Within HLE16, orthorhombic ZnSiN$_2$ is found to have a calculated maximum gap around the Fermi energy of 4.219 eV and a calculated energy gap between occupied and unoccupied states of 4.219 eV.
Within DFT-HSE06, Be incorporated on the Cu sublattice ($\mathrm{Be_{Cu}}$) in delafossite LaCuO$_2$ (R$\bar{3}$m, #166) (with 25% beryllium) (remark: doubtful: the moment doesn't fit the electron count, so bands are partly filled on this k-mesh) is found to have a calculated maximum gap around the Fermi energy of 3.362 eV, a calculated energy gap between occupied and unoccupied states of 0.000 eV, a net μ$_{spin}$ per cell of 0.752 μ_B and a maximum local spin moment of 0.028 μ_B.
Within evGW@r2SCAN, S substituting for O (site 1 of 3) in brownmillerite Sr2In2O5 (Ima2) (1 in 20) is found to have a calculated maximum gap around the Fermi energy of 2.547 eV and a calculated energy gap between occupied and unoccupied states of 2.547 eV.
Sr$_3$Al$_2$P$_4$ (C2/c, #15) was studied in DFT-HSE06, where its calculated maximum gap around the Fermi energy equals 1.974 eV and its calculated energy gap between occupied and unoccupied states equals 1.974 eV.
Within DFT-r2SCAN, a neutral S vacancy ($\mathrm{V_{S}}$) (site 4 of 5) in Hg$_3$Zn$_2$S$_5$ (Cm, #8) (30 atoms/cell) is found to have a calculated maximum gap around the Fermi energy of 0.616 eV and a calculated energy gap between occupied and unoccupied states of 0.616 eV.
Se incorporated on the As sublattice ($\mathrm{Se_{As}}$) in Ga$_4$NP$_2$As (P$\bar{4}$m2, #115) (sublattice concentration 1/4) was studied in DFT-HSE06, where its calculated maximum gap around the Fermi energy equals 0.882 eV and its calculated energy gap between occupied and unoccupied states equals 0.000 eV.
Within BLYP+U, Pd substituting for Al in rhombohedral LaAlO3 (R-3c) (1 in 8) (remark: doubtful) is found to have a calculated maximum gap around the Fermi energy of 2.040 eV. In the lab, undoped LaAlO3 (R-3c) shows a band gap of 5.6 eV (single crystal, optical measurement).
Within r2SCAN0, ScAuO$_3$ (Cmmm, #65) is found to have a calculated maximum gap around the Fermi energy of 3.145 eV and a calculated energy gap between occupied and unoccupied states of 3.145 eV.
Within DD-PBE0, a neutral S vacancy ($\mathrm{V_{S}}$) (next to 1 Hg and 3 Zn) in CdHg$_2$Zn$_3$S$_6$ (P3m1, #156) (48 atoms/cell) is found to have a calculated maximum gap around the Fermi energy of 1.602 eV and a calculated energy gap between occupied and unoccupied states of 1.602 eV.
Ta substituting for Ca in orthorhombic CaZrO3 (Pnma) (1 in 8) was studied in DFT-HSE06, where its calculated maximum gap around the Fermi energy equals 3.649 eV, its calculated energy gap between occupied and unoccupied states equals 1.589 eV, its net μ$_{spin}$ per cell equals 1 μ_B and its maximum local spin moment equals 0.416 μ_B.
Within DD-RSH-CAM, KAgCO$_3$ (Pcca, #54) is found to have a calculated maximum gap around the Fermi energy of 5.491 eV and a calculated energy gap between occupied and unoccupied states of 5.491 eV.
In$_3$GaAl$_4$As$_8$ (Pm, #6) was studied in DFT-HSE06, where its calculated maximum gap around the Fermi energy equals 1.501 eV and its calculated energy gap between occupied and unoccupied states equals 1.501 eV.
Li4Cl3Br (Pm-3m) was studied in r2SCAN0, where its calculated maximum gap around the Fermi energy equals 8.591 eV and its calculated energy gap between occupied and unoccupied states equals 8.591 eV.
Within DFT-HSE06, Ba$_4$SrAu$_2$O$_8$ (I4/mmm, #139) is found to have a calculated maximum gap around the Fermi energy of 2.796 eV and a calculated energy gap between occupied and unoccupied states of 2.796 eV.
Within DD-PBE0, Sr substituting for Ba (9-fold site) in Ba3Hf2O7 (I4/mmm) (1 in 6) is found to have a calculated maximum gap around the Fermi energy of 5.642 eV and a calculated energy gap between occupied and unoccupied states of 5.642 eV.
Within PBEsol+D3, Sr$_2$OBr$_2$ (Ibam, #72) is found to have a calculated maximum gap around the Fermi energy of 3.430 eV and a calculated energy gap between occupied and unoccupied states of 3.430 eV.
Within r2SCAN+D3(BJ)-ATM, a neutral F interstitial in FrRuF6 (R-3m) (24-atom cell) (remark: doubtful) is found to have a calculated maximum gap around the Fermi energy of 1.647 eV.
Within GW (G0W0@PBEsol), Zr$_3$TiO$_8$ (I$\bar{4}$2m, #121) is found to have a calculated maximum gap around the Fermi energy of 5.278 eV and a calculated energy gap between occupied and unoccupied states of 5.278 eV.
Within DFT-r2SCAN, HfAsO4F (C2/m) is found to have a calculated maximum gap around the Fermi energy of 5.503 eV and a calculated energy gap between occupied and unoccupied states of 5.503 eV.
Within DD-RSH-CAM, Hg substituting for Al in YAlO3 (Pnma) (1 in 8) is found to have a calculated maximum gap around the Fermi energy of 4.400 eV, a calculated energy gap between occupied and unoccupied states of 2.865 eV, a net μ$_{spin}$ per cell of 1 μ_B and a maximum local spin moment of 0.284 μ_B.
Within HISS, orthorhombic HgO is found to have a calculated maximum gap around the Fermi energy of 3.069 eV and a calculated energy gap between occupied and unoccupied states of 3.069 eV. In the lab, it shows a band gap of 1.9 eV (powder).
A neutral P-on-Sb antisite (site 2 of 4) in GaAl2PSb2 (P1) (24-atom cell) was studied in WC, where its calculated maximum gap around the Fermi energy equals 0.306 eV and its calculated energy gap between occupied and unoccupied states equals 0.306 eV.
Hf$_5$SSe$_9$ (P3m1, #156) was studied in DFT (LDA), where its calculated maximum gap around the Fermi energy equals 0.336 eV and its calculated energy gap between occupied and unoccupied states equals 0.336 eV.
Within DFT-PBEsol, a neutral Se vacancy ($\mathrm{V_{Se}}$) in Mg$_2$SeTe (R3m, #160) (52 atoms/cell) is found to have a calculated maximum gap around the Fermi energy of 1.611 eV and a calculated energy gap between occupied and unoccupied states of 1.611 eV.